Compound, Symmetry, System, Theory, Remark, Result, measured
BaGe₂As₂, P4₂mc, -, B1WC, -, calculated smallest direct gap 1.069 eV, -
carbon disulfide (CS₂), P4₂/mnm, under 2 GPa, DD-PBE0, -, calculated smallest direct gap 4.415 eV, -
Ga₃AlO₆, R3, +1% equibiaxial strain in (0001), DFT-PBEsol, -, calculated smallest direct gap 3.314 eV, "Al0.5Ga1.5O3 (alloy, monoclinic beta, C2/m): band gap 5.15 eV (film, XPS energy loss onset)"
C₁₃H₁₀N₄S₅, C2, under 1 GPa, rVV10, -, calculated smallest direct gap 0.403 eV, -
Zn₃HgSTe₃, R3m, +1.5% equibiaxial strain in (0001), MS-B86bl, doubtful: the gap is so narrow that the bands may be crossed or inverted, calculated smallest direct gap 0.033 eV, -
SnSc2Se2Te2, Imm2, -, DFT-HSE06, -, calculated smallest direct gap 1.250 eV, -
Zr₂HfSiC₄, P3m1, -, MN12-SX, -, calculated smallest direct gap 2.147 eV, -
AgLaSrS₂Se, Cmcm, -, evGW@r2SCAN, -, calculated smallest direct gap 3.447 eV, -
C₆H₁₄O₅, C2, under 1.5 GPa, mBEEF, -, calculated smallest direct gap 7.025 eV, -
PdSBr, C2/m, -1.5% biaxial strain in the (001) plane, GW (G0W0@PBE), -, calculated smallest direct gap 1.661 eV, -
PbH₃BrClF, Pnma, -, DFT (LDA), -, calculated smallest direct gap 2.466 eV, -
C6F8O4, P-1, "+3% uniaxial strain along [100], other dimensions held", HSE06+D3, -, calculated smallest direct gap 4.580 eV, -
cesium hexabromotantalate(V) (CsTaBr₆), R-3, -, DFT-PBEsol, -, calculated smallest direct gap 1.974 eV, -
Ge₂Sn₂S₃Te, Cm, -, GAM, -, calculated smallest direct gap 0.418 eV, -
Cd₂PbSTe₂, Imm2, +1% equibiaxial strain in (001), DFT-PBEsol, -, calculated smallest direct gap 1.211 eV, -
3R-zinc indium sulfide, -, -, HSE06+D3(BJ), -, calculated smallest direct gap 1.178 eV, "band gap 2.86 eV (single crystal, optical absorption at room temperature)"
silver aluminum sulfide (AgAlS₂), Pna2₁, "uniaxial ε_[001] = +3%, ε_⊥ = 0", HSE12s, -, "calculated smallest direct gap 3.315 eV; energy relative to the unstrained cell 6.831 meV/atom; uniaxial stress, positive in tension 3.361 GPa", "AgAlS2 (I-42d): band gap 3.19 eV (the energy of the direct band-edge exciton, at 300 K, by thermoreflectance spectroscopy, on a single crystal)"
YbLiSe₂, R-3m, -, HSEsol, 4f levels left out, calculated smallest direct gap 3.739 eV; hole mass (harmonic mean over directions) 0.602 m_e, -
C₂H₁₂B₂N₂, P2₁/c, under 4 GPa, ωB97X, -, calculated smallest direct gap 13.08 eV, -
TeO3, R-3c, +4.5% shear strain between [1-100] and [11-20], TPSSh, -, calculated smallest direct gap 2.455 eV, -
Cr₂InAlO₈, P-3m1, constrained to the ScInCr₂O₈ lattice, MS-PBEl, -, calculated smallest direct gap 2.289 eV, -
HgK₄P₂, R-3m, -, HSE06@PBE, -, calculated smallest direct gap 1.664 eV, -
cadmium diarsenide (CdAs₂), I4₁22, +0.8% equibiaxial strain in (100), DFT-HSE06, -, "calculated smallest direct gap 1.477 eV; energy relative to the unstrained cell 0.467 meV/atom; mean in-plane stress, positive in tension 0.454 GPa", -
tetragonal cesium lead bromide, -, +1.2% equibiaxial strain in (001), optB86b-vdW, -, calculated smallest direct gap 1.933 eV, -
PdTa₂S₆, C2/m, +1.5% equibiaxial strain in (001), HISS, -, calculated smallest direct gap 1.232 eV, -
BaSrHgGe, F-43m, -, DFT-HSE06, -, calculated smallest direct gap 0.637 eV, -
4H-zinc sulfide, -, -0.5% equibiaxial strain in (11-20), v2-sregTM, -, calculated smallest direct gap 2.351 eV, "unstrained ZnS (4H, P63mc): band gap 3.85 eV"
InCs₂F₅, P4/mmm, -1.5% equibiaxial strain in (001), RS-DDH, -, calculated smallest direct gap 9.794 eV, -
TiSrBaS₄, I4mm, constrained to the BaSrZrS₄ lattice, DFT-HSE06, -, calculated smallest direct gap 0.991 eV, -
HfRb₄S₄, I-42m, under 2 GPa, DFT-HSE06, -, calculated smallest direct gap 3.768 eV, -
Ca3SiO, Imma, -0.5% uniaxial strain along [010], DFT-r2SCAN, -, calculated smallest direct gap 0.286 eV, "unstrained Ca3SiO (Imma): band gap 0.87 eV (powder, diffuse reflectance)"
ZnCdLa₂As₂O₂, P-4m2, -, sX-LDA, -, calculated smallest direct gap 1.500 eV, -